Computed values

## In2Al5As4P3 (space group R3m), -0.5% biaxial strain in the (0001) plane
DFT-PBEsol results
remark: without LO-TO splitting
highest Γ-point phonon frequency: 443 cm-1

## TaVGe (space group Fmmm)
DFT-PBEsol results
remark: without LO-TO splitting
highest Γ-point phonon frequency: 322 cm-1

## rhombohedral PtNiF6 (space group R-3), +1.5% biaxial (10-10) strain at constant perpendicular cell length
DFT-PBEsol results
remark: without LO-TO splitting
highest Γ-point phonon frequency: 551 cm-1

## BaCF (space group C2/m)
BEEF-vdW results
remark: without LO-TO splitting
highest Γ-point phonon frequency: 1857 cm-1

## tetragonal Sc2CaSe4 (space group I422), lattice parameters set to CaAl2Se4 values
DFT-PBEsol results
remark: without LO-TO splitting
highest Γ-point phonon frequency: 373 cm-1

## cubic HfAg3NaS4 (space group P-43m)
DFT-PBEsol results
remark: without LO-TO splitting
highest Γ-point phonon frequency: 371 cm-1

## tetragonal AlZn2AuTe4 (space group I-42m), lattice parameters set to AgZn2AlTe4 values
rev-vdW-DF2 results
remark: without LO-TO splitting
highest Γ-point phonon frequency: 291 cm-1

## rhombohedral EuOH (space group R-3m), -1.5% isotropic strain within the (0001) plane
PET-OMat-S (machine-learned potential) results
remark: without LO-TO splitting
highest Γ-point phonon frequency: 866 cm-1

## monoclinic HgCd2Mg2SeTe4 (space group Cm), -2% isotropic strain within the (010) plane
DFT-r2SCAN results
remark: without LO-TO splitting
highest Γ-point phonon frequency: 290 cm-1

## monoclinic Al4SrS7 (space group C2/c), [010] axis strained uniaxially by +2%
DFT-r2SCAN results
remark: without LO-TO splitting
highest Γ-point phonon frequency: 523 cm-1

## trigonal TiSnS2Se2 (space group P3m1), under 2 GPa
rVV10 results
remark: without LO-TO splitting
highest Γ-point phonon frequency: 329 cm-1

## trigonal ZnHg2MgTe4 (space group P3m1), [11-20]–[0001] shear strain: +2.25%
DFT-HSE06 results
remark: without LO-TO splitting
highest Γ-point phonon frequency: 261 cm-1

## wurtzite BeO (space group P63mc), -1% uniaxial strain along [1-100]
DFT-r2SCAN results
remark: without LO-TO splitting
highest Γ-point phonon frequency: 902 cm-1
measured: unstrained BeO (bromellite, P63mc): highest zone-centre phonon 1097 cm⁻¹ (Raman)

## trigonal GaMnInF6 (space group P312), +1.5% isotropic strain within the (0001) plane
PBEsol0 results
remark: without LO-TO splitting
highest Γ-point phonon frequency: 517 cm-1

## Pd9InSb2 (space group P-3m1), on the lattice of Ni9InSb2
DFT-r2SCAN results
remark: without LO-TO splitting
highest Γ-point phonon frequency: 342 cm-1

## stibnite antimony trisulfide (space group Pnma), [001] axis strained uniaxially by +2%
PET-MAD-S 1.6+D3(BJ) (machine-learned potential) results
remark: without LO-TO splitting
highest Γ-point phonon frequency: 334 cm-1

## ScIn2AlN4 (space group Amm2), at 12 GPa
DFT-PBEsol results
remark: without LO-TO splitting
highest Γ-point phonon frequency: 703 cm-1

## hexagonal indium nitride, [11-20] axis strained uniaxially by -0.8%
DFT-r2SCAN results
remark: without LO-TO splitting
highest Γ-point phonon frequency: 576 cm-1
measured: InN (F-43m): highest zone-centre phonon 457 cm⁻¹ (film, Raman scattering)

## rhombohedral Ge5S2Se2Te (space group R3m)
DFT-PBEsol results
remark: without LO-TO splitting
highest Γ-point phonon frequency: 248 cm-1

## rhombohedral Zn2Cd2MgO5 (space group R3m), +1% isotropic strain within the (10-10) plane
DFT-PBEsol results
remark: without LO-TO splitting
highest Γ-point phonon frequency: 595 cm-1

## cubic AuMoZr2 (space group Fm-3m)
DFT-PBEsol results
remark: without LO-TO splitting
highest Γ-point phonon frequency: 189 cm-1

## rhombohedral hafnium diselenide (space group R-3m)
HSE06+D3(BJ) results
remark: without LO-TO splitting
highest Γ-point phonon frequency: 231 cm-1

## trigonal PtSeTe (space group P-3m1), [1-100] axis strained uniaxially by -0.75%
rVV10 results
remark: without LO-TO splitting
highest Γ-point phonon frequency: 190 cm-1

## monoclinic PbSi3C3Sn (space group Pm), -2% isotropic strain within the (001) plane
DFT-PBEsol results
remark: without LO-TO splitting
highest Γ-point phonon frequency: 856 cm-1

## rhombohedral AlB3As4 (space group R3m)
GFN1-xTB (tight binding) results
remark: without LO-TO splitting
highest Γ-point phonon frequency: 674 cm-1

## monoclinic Mo2SiGe (space group P2/m)
PET-OMAD-S (machine-learned potential) results
remark: without LO-TO splitting
highest Γ-point phonon frequency: 385 cm-1

## orthorhombic GaRhS (space group Pmn2_1), [010] axis strained uniaxially by +1%
PET-MAD-S 1.6 (machine-learned potential) results
remark: without LO-TO splitting
highest Γ-point phonon frequency: 389 cm-1

## anti-NiAs-type niobium nitride, +1% biaxial (11-20) strain at constant perpendicular cell length
DFT-r2SCAN results
remark: without LO-TO splitting
highest Γ-point phonon frequency: 642 cm-1

## monoclinic Hg2Ca3P4 (space group C2/m), lattice parameters set to Ca3Zn2P4 values
DFT-PBEsol results
remark: doubtful: differences from other cells or methods may come from unequal k-meshes, smearings or other settings; without LO-TO splitting
highest Γ-point phonon frequency: 413 cm-1

## hexagonal hafnium diboride, +2% uniaxial deformation along [1-100], cell otherwise fixed
DFT-PBEsol results
remark: without LO-TO splitting
highest Γ-point phonon frequency: 806 cm-1

## C15 Cr2Nb, [110] axis strained uniaxially by +2.4%
DFT-HSE06 results
remark: doubtful: this method may have relaxed the cell to another structure than the given one; without LO-TO splitting
highest Γ-point phonon frequency: 428 cm-1

## orthorhombic Ni5Pt (space group Cmmm), lattice parameters set to CoNi5 values
EAM (force field) results
remark: without LO-TO splitting
highest Γ-point phonon frequency: 317 cm-1